DFT results

cubic Ni2SnS4 (space group No. 227); PET-OMat-S (machine-learned potential); volume 18.6 Å³/atom
PdCuAl2 (space group Fm-3m), (110) surface, 10.6 Å film; DFT-PBEsol (remark: doubtful); density of states within about 0.2 eV of the Fermi level 0.299 states/eV per atom
tetragonal IrB (space group No. 129), (100) facet, thickness t = 4.3 Å; DFT-r2SCAN; calculated band gap 0.00 eV
2H-NbSe2 (space group P63/mmc), neutral Nb vacancy, 24-atom cell, Se-rich; SCAN (remark: doubtful: it includes the strain energy of another functional's geometry); formation energy 1.62 eV
monoclinic In2Ti2O7 (space group No. 12), (110) facet, thickness t = 5.2 Å; DFT-HSE06; calculated band gap 4.50 eV
cubic WMn4Al (space group No. 216), Fe substituting for Mn (Fe_Mn), site fraction 1/16; DFT-r2SCAN (remark: doubtful); net spin moment of the cell 19.92 μB
monoclinic NiWO4 (space group No. 14); HSEsol; largest spin moment on one atom 1.709 μB; vs expt.: NiWO4 (P2/c): ordered moment = 2.25 μB (for Ni, by neutron diffraction, on a single crystal)
monoclinic Rb4IrO4 (space group No. 12), (010) facet, thickness t = 6.5 Å; DFT-PBEsol; ionization energy 1.31 eV
tetragonal Pd2AuGa2 (space group No. 127), Zn substituting for Au (Zn_Au), site fraction 1/6; r²SCAN+SOC (remark: doubtful); density of states within about 0.4 eV of the Fermi level 0.254 states/eV per atom
orthorhombic Sr2Zn5Ge3 (space group No. 35), Al substituting for Zn (Al_Zn) (next to 1 Ge and 4 Zn), site fraction 1/15; DFT-HSE06 (remark: doubtful); substitution energy -0.06 eV
Sn3Ge3Si4 (space group Cm), neutral Ge vacancy (next to 1 Ge and 3 Si), 30-atom cell, from the pure elements; DFT-HSE06 (remark: doubtful: it includes the strain energy of another functional's geometry); formation energy 2.59 eV
MgHgO2 (space group C2/c), (001) surface, 5.3 Å film; DFT-r2SCAN; surface energy 0.41 J/m2
orthorhombic Au3In (space group No. 59); DFT-PBEsol; volume 17.9 Å³/atom; vs expt.: volume = 17.98 Å³/atom (diffraction)
monoclinic Ga2AlSb3 (space group No. 8), neutral Ga-site vacancy (V_Ga), calculated in a cell of 36 atoms; MS1; calculated widest gap near the Fermi level 0.474 eV; calculated gap between filled and empty levels 0.000 eV
monoclinic CaMgO4 (space group No. 14); SevenNet-l3i5 (machine-learned potential); bulk modulus 91 GPa
tetragonal SrRuAgP (space group No. 129), (100) facet, thickness t = 7.9 Å; DFT (LDA); work function 4.05 eV